Benchmark for C4H2N4S4 (C2/c)

### Volume
| source | value | notes |
|---|---|---|
| lab | 15.05 Å³/atom | 291 K, diffraction |
| r2SCAN+rVV10 | 14.1 Å³/atom | calculated |
| PET-OMat-S+D3(BJ) (machine-learned potential) | 14.43 Å³/atom | calculated |
| DFT (LDA) | 13.05 Å³/atom | calculated |
| r2SCAN+D3(BJ)-ATM | 14.45 Å³/atom | calculated |
| rVV10 | 14.11 Å³/atom | calculated |
| r2SCAN+D3(BJ) | 14.28 Å³/atom | calculated |
| HSE06+D3 | 15.08 Å³/atom | calculated |